Within r²SCAN, tetragonal cerium rhodium boride (CeRh4B4) [P4_2/nmc, no. 137] is found to have a shear modulus of 95.4 GPa and a Young's modulus of 253 GPa.
rhombohedral CsGeSbCl6 [R3m, no. 160] was studied in r2SCAN+rVV10, where its magnetic moment equals 0.00 μB per atom.
monoclinic lanthanum tin selenide (La2SnSe4) [C2, no. 5] (NSP calculation) was studied in r2SCAN+rVV10, where its theoretical band gap equals 1.74 eV.
cubic Y3Sb5O12 [I-43m, no. 217] was studied in r²SCAN, where its magnetic moment equals 0.00 μB per atom.
When VOBr (Pmmn) is measured, the volume is 17.92 Å³/atom (diffraction). orthorhombic VOBr (vanadium(III) oxybromide) [Pmmn, no. 59] was studied in r2SCAN+rVV10, where its volume equals 17.9 Å³ per atom.
orthorhombic ZrGeSb [Pnma, no. 62] (wavelength: 633, thickness: 10) was studied in PBEsol, for the best-conducting or the mean polarisation, where its energy of the lowest plasmon for the best-conducting or the mean polarisation equals 16.94 eV.
Within r2SCAN+rVV10, SiClF2 [P21/c] is found to have a formation energy of -2.55 eV per atom.
In the lab, MnSe2 (Pa-3) shows a formation enthalpy of -180.5 kJ/mol (single crystal, 298.15 K, recalculated from 630-760 K with estimated heat capacity, emf). orthorhombic MnSe2 (manganese diselenide) [Pnnm, no. 58] was studied in r2SCAN+rVV10, where its formation energy equals -0.60 eV per atom.
Within DFT-LDA, orthorhombic LiAlBr4 (lithium tetrabromoaluminate) [Cmcm, no. 63] is found to have an electronic permittivity of 3.57, a lowest optical vibration at Γ of 43 cm⁻¹, a highest vibration at Γ, with the longitudinal shift of 449 cm⁻¹ and a total width of the hyperbolic ranges of 178 cm⁻¹.
Within r2SCAN, of the electrons alone, at long wavelengths, PbLa2S4 [I-42d] is found to have a refractive index of 2.880 and a birefringence of 0.048.
CsRb3Hg3 [P63/m] was studied in r2SCAN, from the optical spectrum, where its plasma energy of the free electrons equals 2.03 eV.
tetragonal lead tin nitride (PbSn11N16) [P-4m2, no. 115] was studied in HSE, where its volume equals 13.2 Å³ per atom.